Mg3ZnO4 in Pm-3m by HSE06@PBE → theoretical electronic band gap 3.99 eV
BaMn₂P₂, (101) surface slab, about 7 Å thick by RPBE → theoretical electronic band gap 0.00 eV
Mg₅HgSTe₂Se₃ in Cm by DFT-PBEsol → theoretical electronic band gap 1.33 eV
Ru, (10-10) film, about 7 Å thick by PW91 → theoretical electronic band gap 0.00 eV
Mg₃P₂(111) slab in Pn3̄m, 10.4 Å film by PBE0@PBE → theoretical electronic band gap 2.73 eV [lab value: bulk Mg3P2 (Ia-3): band gap 1.6 eV (approximate value)]
HfTiTaNbB8 in Pmmm by DFT-PBEsol → theoretical electronic band gap 0.00 eV
chalcopyrite AgGaS₂(110) slab, 4.1 Å film by HSE06@PBE → theoretical electronic band gap 3.52 eV [lab value: bulk AgGaS2 (I-42d): band gap 2.7 eV]
CdZn₂O₃(112̄0) slab in P3m1, 5.1 Å film by DFT-PBE → theoretical electronic band gap 1.18 eV
ZrSSe in P3̄m1, 2D slab, 2 layers by PBE+D3(BJ) → theoretical electronic band gap 0.54 eV [lab value: ZrSSe (P-3m1): band gap 1.46 eV (single crystal, n-type, approximate)]
monoclinic TcO₂(010) slab, 9.5 Å film by revPBE → theoretical electronic band gap 0.00 eV
alpha-PbO2-type SnO₂(010) slab, 11.7 Å film by DFT-HSE06 → theoretical electronic band gap 2.44 eV [lab value: SnO2 (Pbcn): band gap 3.74 eV (film, optical transmission)]
m-HfO₂ by HSE06@PBE → theoretical electronic band gap 5.83 eV [lab value: band gap 5.8 eV (monoclinic)]
Mg₈Te₃SSe₄ in R3̄m by DFT-HSE06 → theoretical electronic band gap 1.35 eV
D022 VAl₃(100) slab in I4/mmm, 7.5 Å film by vdW-DF → theoretical electronic band gap 0.00 eV
PbCdTe₂(112̄0) slab in R3̄m, 4.4 Å film by DFT (LDA) → theoretical electronic band gap 0.95 eV
TiMoN2 in P-6m2, (11-20) surface, 4.3 Å film by DFT (LDA) → theoretical electronic band gap 0.00 eV
PdNiInSb(100) slab in Pmn2₁, 3.6 Å film by r2SCAN+rVV10 → theoretical electronic band gap 0.00 eV
Sc₆TiAlN₈ in Fm3̄m by DFT-PBEsol → theoretical electronic band gap 0.00 eV
SrCaPBr(110) slab in P4/mmm, 12.3 Å film by DFT-HSE06 → theoretical electronic band gap 1.18 eV
PdF2-type MgF₂(001) slab, 9.9 Å film by HSE06@PBE → theoretical electronic band gap 7.93 eV [lab value: bulk MgF2 (P42/mnm): band gap 12.0 eV]
rhombohedral Sb₂Se₃, 2D slab, 1 layer by HSE06+D3(BJ) → theoretical electronic band gap 1.04 eV [lab value: bulk Sb2Se3 (Pnma): band gap 1.2 eV (300 K)]
CdMnTe₂(112̄0) slab in P3m1, 9.0 Å film by DFT-HSE06 (remark: not the ground state) → theoretical electronic band gap 2.14 eV [lab value: bulk CdMnTe2 (alloy, F-43m): band gap 2.1 eV (293 K, optical absorption edge)]
HfZrO₄ in I4₁/a by DFT-r2SCAN → theoretical electronic band gap 4.87 eV
Sr₃P₄(010) slab in Fdd2, 4.3 Å film by DFT-HSE06 → theoretical electronic band gap 2.00 eV